Computed values

With r2SCAN, we obtain for Co6S8Sr (R-3) (remark: doubtful: the average over energy may be far from the value at the Fermi level itself, and can even change the other way) a density of states within about 0.4 eV of the Fermi level of 0.536 states/eV per atom.
With HSE06, we obtain for a C dopant on a N site in KDP-type AsH6NO4 (1 in every 4 substituted) (remark: doubtful: it includes the strain energy of another functional's geometry) a substitution energy of 4.78 eV.
Calculations on a Cr dopant on a Hg site in Cu2HgS4Si (Pmn2_1) (1 in every 4 substituted) with PBEsol+DMFT yield a largest lasting moment of a d shell in the paramagnet of 4.518 μB and a largest instantaneous moment of a d shell of 4.575 μB.
Calculations on a neutral Co vacancy defect in ordered LaCoGe0.5Si0.5 (P4mm) (24-site supercell, all Δμ = 0 relative to the elemental phases) with r2SCAN (remark: doubtful) yield a defect formation energy of 1.04 eV.
With r2SCAN, we obtain for AuSbSe3Sr(010) surface (P2_1/m) (8.0 Å thick film) an ionization energy of 5.11 eV.
Calculations on a Pb dopant on an Al site in AlNi4 (C2/m) (1 in every 6 substituted) with PBEsol yield a substitution energy of 2.55 eV.
With r2SCAN, we obtain for a neutral Ta antisite on the Sc site in Ba3O9Sc2Ta (P-3m1) (30-site supercell, all Δμ = 0 relative to the elemental phases) a defect formation energy of -3.95 eV.
Calculations on CdKO2Rb (I4mm) with LDA (remark: doubtful: it includes the strain energy of another functional's geometry) yield an energy of formation of -1.34 eV/atom.
With PBEsol, we obtain for Cr2Pd3Pt5 (Pm) (remark: not the ground state) a bulk modulus of 182 GPa.
Calculations on a neutral Ge vacancy in SrMgZn2Ge2 (P-3m1) (24-atom cell, from the pure elements) with MACE-MPA-0 (machine-learned potential) yield a defect formation energy of 1.32 eV.
Calculations on Be3HgSTe3 (R3m) with MACE-MPA-0 (machine-learned potential) yield a shear modulus (Hill average) of 31.51 GPa, a Young's modulus (Hill average) of 80.46 GPa, a highest zone-centre vibration of the computed cell of 479.3 cm⁻¹, an energy of mixing from Be3HgTe4 and Be3HgS4 in the P-43m structure of 38.16 meV/atom, a Poisson's ratio (Hill average) of 0.277 and a longitudinal speed of sound in a polycrystal of 4.249 km/s.
With PBEsol+DMFT, we obtain for a neutral Ta vacancy defect (next to 8 Nb and 6 Ta) in Nb4PdTa5 (P4/mmm) (calculated in a cell of 40 atoms) a largest lasting moment of a d shell in the paramagnet of 0.128 μB and a largest instantaneous moment of a d shell of 1.747 μB.
With PBEsol, we obtain for InNSr (P4/nmm) a volume of 20.3 Å³/atom.
With PBEsol, we obtain for Pb6SSe2Te3 (P1) a lattice constant a of 4.415 Å, a lattice constant b of 7.639 Å and a lattice constant c of 11.68 Å.
With r2SCAN, we obtain for MoRu2Si(110) surface (P4/mmm) (6.0 Å thick film) a surface energy of 2.58 J/m2.
Calculations on GeInN2Zr4(11-20) surface (P-6m2) (6.5 Å thick film) with HISS yield a work function of 3.35 eV.
In the lab, CdSe (P63mc) shows a volume of 28.05 Å³/atom (diffraction). Calculations on zinc-blende cadmium selenide with Stillinger-Weber (force field) yield a volume of 27.7 Å³/atom.
Calculations on CdK3P2Rb (R3m) with r2SCAN yield a calculated band gap of 1.10 eV.
With PET-OMat-S (machine-learned potential), we obtain for Zr2CuSi4 (Cmcm) a volume of 16.1 Å³/atom.
Calculations on Sr2CeO4 (distrontium cerate) (Pbam) with r2SCAN yield a volume of 16.3 Å³/atom.
Calculations on chalcopyrite BCuSe2 with DD-RSH-CAM yield a calculated band gap of 2.63 eV.
Calculations on a neutral Y antisite on the Bi site in Bi3Y4 (I-43d) (28-atom cell, Y-rich growth conditions) with MACE-MPA-0 (machine-learned potential) yield a defect formation energy of 1.65 eV.
Calculations on Ga2YZn2 (P4/nmm) with HSE12s yield a density of states within about 0.2 eV of the Fermi level of 0.205 states/eV per atom.
Calculations on CoTa8 (I4/mmm) with HISS yield a calculated band gap of 0.00 eV.
With r2SCAN+D3(BJ), we obtain for a neutral Pt vacancy defect in Hf2PtS6 (P-3m1) (calculated in a cell of 36 atoms) a mean outward shift of the defect site's first shell of neighbours of -0.145 Å and a largest shift of a host atom of 0.872 Å.
With r2SCAN, we obtain for Mo2RuV3(010) surface (Cmmm) (12.8 Å thick film) a surface energy of 2.92 J/m2.
Calculations on the (010) surface of Y6PtZn5 (Cmmm) (22.3 Å film) with r2SCAN+SOC yield a density of states within about 0.2 eV of the Fermi level of 0.687 states/eV per atom.
With r2SCAN, we obtain for a neutral In vacancy (site 3 of 3) in Au4In7Bi (P-43m) (24-atom cell, from the pure elements) a defect formation energy of 1.09 eV.
Experimentally, undoped CdSnO3 (ilmenite, R-3) has a band gap of 3.07 eV. Calculations on Sb substituting for Cd in ilmenite CdSnO3 (R-3) (1 in 8) with HSE06 yield a calculated widest gap near the Fermi level of 1.953 eV and a calculated gap between filled and empty levels of 0.000 eV.
With HSE06, we obtain for ordered Pb2BiI0.25Br0.75 (R-3m) (remark: doubtful: it includes the strain energy of another functional's geometry) an energy of formation of -0.33 eV/atom.
With HSE06, we obtain for a Br dopant on an O site (site 1 of 2) in Rh2O3(II)-type alumina (1 in every 24 substituted) a lattice constant a of 7.101 Å, a lattice constant b of 4.842 Å, a lattice constant c of 5.189 Å, a mean distance from the doped site to its 4 nearest neighbours of 2.422 Å and a change in volume per atom of 7.767 %.
With v2-sregTM, we obtain for PScTi(100) surface (P4/nmm) (13.0 Å thick film) a density of states within about 0.2 eV of the Fermi level of 1.056 states/eV per atom.